Calculated properties

compound & space group & system & method & remark & computed min. direct gap [eV] & expt. \\
\hline
AuGaSe2 & No. 84 & - & HSE06 & - & 3.797 & - \\
CdZn5S4Te2 & No. 156 & - & HSE06 & - & 0.475 & - \\
B2NP & No. 26 & under biaxial strain of +1.2% in the (001) plane & GFN1-xTB (tight binding) & - & 2.456 & - \\
CsCl-type CaTe & - & at a pressure of 1.5 GPa & HISS & - & 0.566 & - \\
SrPbTi2O6 & Pmm2 & on the lattice of CaPbTi2O6 & DD-RSH-CAM & - & 5.164 & - \\
Cd2HgZn3S6 & No. 156 & - & HSEsol+SOC & - & 1.737 & - \\
Sr2PdO4 & No. 65 & - & r2SCAN & - & 1.186 & - \\
PbO & No. 62 & - & HSE06 & - & 2.799 & PbO (P4/nmm): smallest direct gap 2.84 eV (300 K, optical absorption) \\
InAl2P2Bi & No. 8 & at the lattice parameters of InAl2P2Sb & HSE06 & - & 1.263 & - \\
pyrite-type MgO2 & - & +3% uniaxial deformation along [001], cell otherwise fixed & mBJ & - & 6.821 & MgO2 (Pa-3): optical gap 4.41 eV (nanostructure, UV-Vis absorption) \\
Cd5Hg3S8 & No. 156 & under biaxial strain of -2% in the (0001) plane & r2SCAN50 & - & 3.660 & - \\
SrSeO4 & No. 88 & ε_biax = -2.25% in the (001) plane, all other strains zero & HSE06 & - & 6.117 & - \\
YCdNS & No. 166 & - & MVS & - & 1.106 & - \\
P4Se3 & Pnma & on the lattice of As4Se3 & TASK & - & 2.477 & - \\
Mg4ZnSe5 & R-3m & - & HSE06 & - & 2.330 & - \\
NaSrSb & F-43m & - & DD-PBE0 & - & 2.325 & - \\
Mg2SiO4 & No. 36 & at a pressure of 15 GPa & PBE0 & - & 8.338 & Mg2SiO4 (forsterite, Pnma) at ambient pressure: band gap 8.7 eV (300 K, normal-incidence specular reflectance) \\
4H-ZnS & P63mc & +2.4% uniaxial strain along [11-20], other dimensions held & HSE06 & - & 3.291 & unstrained ZnS (4H, P63mc): band gap 3.85 eV \\
CsLaO2 & P63/mmc & - & HSE06 & - & 4.294 & - \\
Mg2SeTe & R-3m & -2.4% biaxial strain in the (0001) plane, other dimensions held & PBEsol+D3(BJ)+SOC & doubtful: the gap is so narrow that the bands may be crossed or inverted & 1.036 & - \\
Ba2SrPbSe4 & P2/m & +2.25% biaxial strain in the (001) plane, other dimensions held & HSE06 & - & 2.914 & - \\
In2O3 & No. 194 & - & r2SCAN+D3(BJ) & - & 1.708 & In2O3 (cubic, Ia-3): band gap 2.8 eV \\
Mo3WO12 & No. 8 & - & HISS & - & 2.959 & - \\
Li2AgInCl6 & No. 146 & - & DD-r2SCANH & - & 5.235 & - \\